Ag3CdNiSe4 in P-43m was studied in PBE, where its volume equals 25.4 Å³/atom.

Ge2Ta2O7 in Fd-3m was studied in PBE, where its volume equals 13.2 Å³/atom.

ordered Ga0.5Al0.5Sb in R3m, no. 160 was studied in PBEsol+D3(BJ), where its volume equals 28.0 Å³/atom.

Within SevenNet-0+D3(BJ) (machine-learned potential), Mg3Sb2 in P-3m1, no. 164 (-3% biaxial strain in the (10-10) plane) is found to have a volume of 24.6 Å³/atom. When unstrained Mg3Sb2 (P-3m1) is measured, the volume is 26.18 Å³/atom (diffraction).

Within PBEsol, FeCo3GeSi3 in R3 is found to have a volume of 10.9 Å³/atom.

Within PET-MAD-S 1.6 (machine-learned potential), Al2NP in R3m, no. 160 is found to have a volume of 14.9 Å³/atom.

K3CrF7 in P4/mbm (+3% uniaxial strain along [100]) was studied in PBE, where its volume equals 16.8 Å³/atom.

ordered HgSe0.5Te0.5 in R3m, no. 160 was studied in PBEsol, where its volume equals 31.8 Å³/atom.

Within LDA, ordered W0.5Mo0.5O3 in I4/mmm, no. 139 (at 2.5 GPa) is found to have a volume of 13.3 Å³/atom.

Pb2HfTiO6 in Pmm2 was studied in PBE, where its volume equals 13.9 Å³/atom.

fluorite-type MgF2 (at 4 GPa) was studied in PBE, where its volume equals 10.0 Å³/atom. Measurements on MgF2 (P42/mnm) at ambient pressure find a volume of 10.87 Å³/atom (diffraction).

ordered Na1.5Li0.5ZnS2 in Imm2, no. 44 (at 10 GPa) was studied in LDA, where its volume equals 15.6 Å³/atom.

ordered Sn0.5Si0.5C in P-4m2, no. 115 was studied in MACE-MPA-0 (machine-learned potential), where its volume equals 13.3 Å³/atom.

Tl4AsF in R-3m, no. 166 (+1% uniaxial strain along [11-20]) was studied in PBEsol, where its volume equals 25.5 Å³/atom.

Within PBE, PdLi2I6 in I4/mmm, no. 139 (at 1 GPa) is found to have a volume of 34.6 Å³/atom.

Within PET-MAD-S 1.6 (machine-learned potential), D019 InTi3 is found to have a volume of 18.0 Å³/atom.

Within PET-OMat-S (machine-learned potential), CdMgS2 in P3m1 is found to have a volume of 24.6 Å³/atom.

SnCu2S3 in Cc, no. 9 (+2% biaxial strain in the (001) plane) was studied in r2SCAN, where its volume equals 20.5 Å³/atom. When unstrained SnCu2S3 (Cc) is measured, the volume is 20.06 Å³/atom (293 K, diffraction).

Sb2V2P3Cl3 in Pmm2, no. 25 (at 1.5 GPa) was studied in PBEsol, where its volume equals 20.8 Å³/atom.

Within PBE, Zn2Hg3MgS6 in P3m1, no. 156 (-1.5% uniaxial strain along [0001]) is found to have a volume of 23.8 Å³/atom.

Within MACE-MPA-0 (machine-learned potential), breithauptite (NiSb) in P63/mmc (+1% uniaxial strain along [0001]) is found to have a volume of 17.8 Å³/atom. As measured, unstrained NiSb (P63/mmc) has a volume of 17.28 Å³/atom (diffraction).

NbC in P-6m2 was studied in SCAN, where its volume equals 11.7 Å³/atom. In the lab, NbC (Fm-3m) shows a volume of 11.16 Å³/atom (diffraction).

ordered MoS1.25Se0.75 in Pm, no. 6 (-1.6% biaxial strain in the (001) plane) was studied in PET-MAD-S 1.6+D3(BJ) (machine-learned potential), where its volume equals 18.4 Å³/atom.

Within LDA, SiBr4 in P-43m, no. 215 is found to have a volume of 31.1 Å³/atom. Measurements on SiBr4 (P21/c) find a volume of 33.91 Å³/atom (147 K, diffraction).

Within MACE-MPA-0 (machine-learned potential), NbRuO4 in I-4m2, no. 119 is found to have a volume of 12.6 Å³/atom.

WNbSiGe in Pmm2 was studied in PBEsol, where its volume equals 15.7 Å³/atom.

Within PET-OMat-S (machine-learned potential), ordered Sc0.5In0.5N in P4/mmm, no. 123 (+1.2% uniaxial strain along [110]) is found to have a volume of 12.4 Å³/atom.

Within PBE, MnAgSi in F-43m, no. 216 is found to have a volume of 18.1 Å³/atom.

ordered ScGa0.5Al0.5O3 in P-6m2, no. 187 (-1.6% uniaxial strain along [0001]) was studied in PBEsol, where its volume equals 10.6 Å³/atom.

RuTiSr2O6 in P4/mmm, no. 123 (-2.4% biaxial strain in the (100) plane) was studied in PBEsol (remark: doubtful), where its volume equals 11.5 Å³/atom.

Within PET-OMAD-S (machine-learned potential), Hf3GeSi2N8 in Pm, no. 6 is found to have a volume of 13.3 Å³/atom.

Within PET-OMat-S (machine-learned potential), CuZr2 in I4/mmm is found to have a volume of 19.4 Å³/atom. Experiment gives it a volume of 19.33 Å³/atom (diffraction).